Simulation summary

tetragonal HfCl2F2 [I4/mmm]; r²SCAN+rVV10; calculated band gap 3.65 eV
orthorhombic NbO2I [Pnma]; HSE06; calculated band gap 1.79 eV
orthorhombic InK2Cl3 [Cmmm]; HSE06; calculated band gap 3.97 eV
HfTeSe [P3m1]; HSE06; calculated band gap 0.30 eV
monoclinic Hg3S2 [C2/c]; HSE06+D3; calculated band gap 1.12 eV
Ta2VGeC [Cmcm]; r2SCAN; calculated band gap 0.00 eV
Yb3PbB [Pm-3m]; r2SCAN; calculated band gap 0.00 eV
tetragonal Hf2N2Te [I4/mmm]; HSE06; calculated band gap 0.18 eV
trigonal Mg4AcP3Te [P3m1]; r²SCANh; calculated band gap 1.55 eV
cubic Tl2PtCl6 (thallous chloroplatinate) [Fm-3m]; PBE; calculated band gap 1.69 eV
In4AsP3 [I-42m]; GW (G₀W₀@r²SCAN); calculated band gap 1.10 eV
monoclinic SnFeSr2O6 [P21/c]; r²SCAN+U; calculated band gap 0.00 eV
rhombohedral Ta5C4S [R-3m]; r²SCAN+rVV10; calculated band gap 0.00 eV
CoGe [P6/mmm]; r2SCAN; calculated band gap 0.00 eV; vs measured: CoGe (P213): band gap 0 eV (metallic, no gap)
monoclinic Hg2O (dimercury oxide) [C2/c]; HSE06; calculated band gap 0.51 eV
Ba2CdAs2 [Cmc21]; HSE06; calculated band gap 1.03 eV
As2Te10Cl4 [P1]; HSE06; calculated band gap 1.25 eV
cubic CuLi3Cl4 [P-43m]; HSE06; calculated band gap 4.59 eV
monoclinic SnHgAg2Se4 [Pc]; HSE06; calculated band gap 0.64 eV
orthorhombic CsGeBr3 (caesium germanium bromide) [Ama2]; HSE06; calculated band gap 4.16 eV
tetragonal BeCu2Br4 [I-42m]; HSE06; calculated band gap 3.62 eV
tetragonal lanthanum oxide fluoride; HSE06; calculated band gap 6.31 eV
tetragonal lead(II) tungstate; r²SCAN+rVV10; calculated band gap 3.54 eV; vs measured: optical gap 4.3 eV (exciton peak from polarized reflectivity)
rhombohedral HoCsS2 [R-3m]; HSE06 (remark: 4f levels left out); calculated band gap 2.95 eV